DFT results

Task: estimate the GGA-PBEsol result for HfSnSi2O8 (#119) (ε_biax = -3.6% in the (001) plane).
Answer: energy difference ΔE with respect to the unstrained lattice 35.88 meV atom⁻¹ and mean in-plane stress σ∥ (positive = tensile) -15.69 GPa

Q: What does rev-vdW-DF2 give for RuIn2 (#70)?
A: The mean density of states in a window of roughly ±0.2 eV centred on EF is 0.134 states/eV per atom.

Task: estimate the r2SCAN meta-GGA result for AuAl5S8 (#216).
Answer: E_form -1.09 eV/atom

Task: estimate the vdW-DF-cx result for MgZnSSe (#156).
Answer: E_form -1.09 eV/atom

Task: estimate the DFT-LDA result for RbLiTa2O6 (#160) (remark: doubtful: it includes the strain energy of another functional's geometry).
Answer: E_form -2.91 eV/atom

Q: What does GGA-PBEsol give for WC-type NbN (under 6 GPa)?
A: The volume is 10.5 Å3/atom.
In the lab, NbN (P-6m2) at ambient pressure shows a volume of 10.44 Å³/atom (diffraction).

Q: What does PBE+D3(BJ) give for NiPS3 (#12) (+3.6% [010] uniaxial strain, lateral dimensions fixed) (remark: not the ground state; doubtful: the average over energy may be far from the value at the Fermi level itself, and can even change the other way)?
A: The mean density of states in a window of roughly ±0.2 eV centred on EF is 0.275 states/eV per atom.

Task: estimate the PET-MAD-S 1.6 (machine-learned potential) result for ordered Sc0.75Ga0.25N (#166).
Answer: E_form -1.71 eV/atom